{"compound": "PdTi2TaSi4", "space_group": "Pmmm", "method": "PET-OMat-S (machine-learned potential)", "average volume per atom [Å³ per atom]": 15.0}
{"compound": "ε-InAu3", "method": "r²SCAN", "average volume per atom [Å³ per atom]": 18.4, "measured": "volume 17.98 Å³/atom (diffraction)"}
{"compound": "SrLi4Te2Br2", "space_group": "P4/mmm", "method": "r²SCAN", "average volume per atom [Å³ per atom]": 29.7}
{"compound": "Pb2TiSnO6", "space_group": "Pmm2", "system": "+0.5% biaxial strain in the (001) plane", "method": "PBE", "average volume per atom [Å³ per atom]": 13.8}
{"compound": "L12 Rh3V", "system": "+2.4% [001] uniaxial strain", "method": "MACE-MPA-0 (machine-learned potential)", "average volume per atom [Å³ per atom]": 14.1, "measured": "unstrained Rh3V (Pm-3m): volume 13.66 Å³/atom (diffraction)"}
{"compound": "rock-salt AgCl", "method": "revPBE", "average volume per atom [Å³ per atom]": 23.3, "measured": "volume 21.33 Å³/atom (diffraction)"}
{"compound": "TaNbCSi", "space_group": "R3m", "method": "PBE", "average volume per atom [Å³ per atom]": 14.2}
{"compound": "AlBAs2", "space_group": "C2/m", "method": "LDA", "remark": "doubtful: it relaxed to a cell whose proportions differ from the given one's by over 8%", "average volume per atom [Å³ per atom]": 16.5}
{"compound": "VTaO4", "space_group": "Cmmm", "method": "r²SCAN", "average volume per atom [Å³ per atom]": 11.1}
{"compound": "Sc3Al2N5", "space_group": "R-3m", "method": "PET-OMAD-S+D3(BJ) (machine-learned potential)", "average volume per atom [Å³ per atom]": 9.8}
{"compound": "Nb3Ta2C5", "space_group": "Immm", "system": "+0.75% [100] uniaxial strain", "method": "PET-OMAD-S (machine-learned potential)", "average volume per atom [Å³ per atom]": 11.0}
{"compound": "Bi6TlIn5", "space_group": "P-4m2", "method": "PBEsol", "average volume per atom [Å³ per atom]": 29.2}
{"compound": "CdPbTe2", "space_group": "R-3m", "system": "(11-20) biaxial strain, ε = -0.5%", "method": "PBEsol", "average volume per atom [Å³ per atom]": 29.7}
{"compound": "LuCuSn", "space_group": "P63mc", "system": "+1.6% biaxial strain in the (10-10) plane", "method": "vdW-DF-C09", "average volume per atom [Å³ per atom]": 20.3}
{"compound": "Mg2SSe", "space_group": "P4/mmm", "system": "+1.5% [110] uniaxial strain", "method": "r²SCAN", "average volume per atom [Å³ per atom]": 19.1}
{"compound": "rock-salt InN", "space_group": "Fm-3m", "system": "(001) biaxial strain, ε = +1.5%", "method": "GFN1-xTB (tight binding)", "average volume per atom [Å³ per atom]": 14.7, "measured": "unstrained InN (P63mc): volume 15.39 Å³/atom (diffraction)"}